Calculated properties

## Ca$_{4}$ZnSn$_{2}$ (No. 166), V$_{Ca}^{0}$ (5-fold site), 28-atom supercell, elemental reference states
r2SCAN results
ΔE$_{f}$: 1.73 eV

## ScAu$_{2}$AgGa$_{2}$ (No. 164), (11$\bar{2}$0) surface plane, t$_{film}$ = 8.9 Å
r2SCAN+SOC results
remark: doubtful: it includes the strain energy of another functional's geometry
specific surface energy: 1.13 J/m^2

## Ti$_{2}$MoAu (No. 123), (110) surface plane, t$_{film}$ = 4.5 Å
r2SCAN results
density of states within about 0.2 eV of the Fermi energy: 0.842 states/eV per atom

## Fe3PtN (R-3m)
HISS results
highest spin magnetic moment among all atomic sites: 2.956 μ_B

## Sn$_{2}$Ge$_{2}$Si$_{3}$ (No. 8), V$_{Si}^{0}$ (site 6 of 6), 42-atom supercell, elemental reference states
r2SCAN+rVV10 results
remark: doubtful: it includes the strain energy of another functional's geometry
ΔE$_{f}$: 1.84 eV

## monoclinic Mo₃ReS₇Te (Pm, No. 6), neutral V_Mo (next to 4 S and 2 Te), 24-atom simulation cell
MS0 results
density of states within about 0.4 eV of the Fermi energy: 0.508 states/eV per atom
spin polarization near the Fermi level: 1.73 %
net spin magnetization integrated over the cell: 0.254 μ_B
highest spin magnetic moment among all atomic sites: 0.105 μ_B

## RbNa$_{2}$Bi (No. 59), (100) surface plane, t$_{film}$ = 10.9 Å
r2SCAN+rVV10 results
specific surface energy: 0.41 J/m^2

## CrCoNi$_{2}$S$_{4}$ (No. 111)
OFR2 results
remark: doubtful: it includes the strain energy of another functional's geometry
energy relative to the composition-weighted average of CrNi$_{3}$S$_{4}$ and CrCo$_{3}$S$_{4}$ in their P$\bar{4}$3m forms: -12.06 meV per atom

## SnGe5 (Cmc21), (100) surface, 12.3 Å film, hydrogen-capped
r2SCAN results
E$_{vac}$ − E$_{CBM}$: 3.38 eV

## Sr$_{6}$S$_{5}$Se (No. 12), (010) surface plane, t$_{film}$ = 19.1 Å
r2SCAN results
specific surface energy: 0.94 J/m^2

## 211 MAX phase V$_{2}$AlC, Zr$_{V}$, on 1 of 16 sublattice sites
PBEsol results
ΔE$_{sub}$: 0.54 eV

## RbC (No. 62), (010) surface plane, t$_{film}$ = 9.4 Å
PET-OMAD-S (machine-learned potential) results
specific surface energy: 0.24 J/m^2

## MgCd$_{2}$ZnTe$_{4}$ (No. 5), I$_{Te}$ (site 1 of 5), on 1 of 16 sublattice sites
SevenNet-0+D3(BJ) (machine-learned potential) results
ΔE$_{sub}$: -0.50 eV

## TaPt$_{2}$ (No. 62), (001) surface plane, t$_{film}$ = 17.0 Å
PBEsol results
work function φ: 4.24 eV

## La$_{2}$PtAuZn$_{4}$ (No. 38), V$_{Au}^{0}$, supercell size: 32 atoms
r2SCAN+SOC results
density of states within about 0.4 eV of the Fermi energy: 0.535 states/eV per atom

## Cd$_{3}$Zn$_{2}$Se$_{4}$Te (No. 8), Se$_{Cd}^{0}$ (site 2 of 3), 30-atom supercell, elemental reference states
r2SCAN results
ΔE$_{f}$: 3.00 eV

## MgRh$_{2}$ZnGa$_{2}$ (No. 164), Zn$_{Mg}^{0}$, supercell size: 36 atoms
r2SCAN results
average nearest-neighbor outward relaxation at the defect site: -0.021 angstrom
max. displacement of host atoms: 0.052 angstrom

## ZrTeSe$_{4}$ (No. 12), 2D sheet, 1L
MACE-MPA-0+D3(BJ) (machine-learned potential) results
E$_{f}$: -0.55 eV atom⁻¹

## inverse spinel NiFe$_{2}$O$_{4}$ (No. 74), V$_{Fe}^{0}$ (4-fold site), supercell size: 28 atoms
PBEsol results
remark: doubtful
density of states within about 0.4 eV of the Fermi energy: 0.491 states/eV per atom
spin polarization near the Fermi level: -89.78 %
net spin magnetization integrated over the cell: 14 μ_B
highest spin magnetic moment among all atomic sites: 3.345 μ_B

## SrScCuSeTe$_{2}$ (No. 63)
r2SCAN results
volume: 26.0 Å3/atom

## Ag$_{3}$AuCu$_{2}$Ga$_{4}$ (No. 38)
r2SCAN+SOC results
remark: doubtful: it includes the strain energy of another functional's geometry
energy relative to the composition-weighted average of Ag$_{2}$CuGa$_{2}$ and Au$_{2}$CuGa$_{2}$ in their I4mm forms: -6.672 meV per atom

## Cu$_{3}$SbS$_{4}$ (No. 31), As$_{Sb}$, on 1 of 4 sublattice sites
r2SCAN results
density of states within about 0.4 eV of the Fermi energy: 0.185 states/eV per atom

## Ti$_{5}$In$_{2}$ (No. 12)
r2SCAN+D3(BJ)+SOC results
density of states within about 0.4 eV of the Fermi energy: 1.028 states/eV per atom

## TiMnFeAl (No. 216)
r2SCAN results
remark: doubtful: two programs disagree under PBEsol
n at 589 nm: 2.646
k at 589 nm: 2.637
k at 193 nm: 1.994

## ordered Cs$_{0.75}$K$_{0.25}$Au (No. 229)
r2SCAN results
electron effective mass m*: 0.28 m0

## ZrWCoSi$_{2}$ (No. 119), Nb$_{W}$, on 1 of 5 sublattice sites
MACE-MPA-0 (machine-learned potential) results
ΔE$_{sub}$: -0.80 eV

## IrAgCu2Al4 (P3m1), neutral Al-on-Ir antisite, 32-atom cell, from the pure elements
r2SCAN+SOC results
ΔE$_{f}$: 3.30 eV

## TiTaNbMo6 (P312)
PBEsol results
volume: 15.8 Å3/atom

## K$_{2}$Mg$_{2}$CuAgSe$_{4}$ (No. 2)
MGGAC results
hole effective mass m$_{h}$* harmonically averaged over directions: 0.922 m0

## As4S3O (P1)
rVV10 results
incompressibility: 25 GPa

## CeAgAs$_{2}$ (No. 129)
HSE06 results
net magnetization: 0.22 μ_B/atom
observed: CeAgAs2 (orthorhombic ordered variant of HfCuSi2 type, Pbcm): saturation moment per atom 0.3 μB (single crystal, in a saturating field, 2 K, isothermal magnetisation)

## Ni$_{3}$Al (No. 194), (10$\bar{1}$0) surface plane, t$_{film}$ = 8.7 Å
r2SCAN results
remark: doubtful
work function φ: 4.60 eV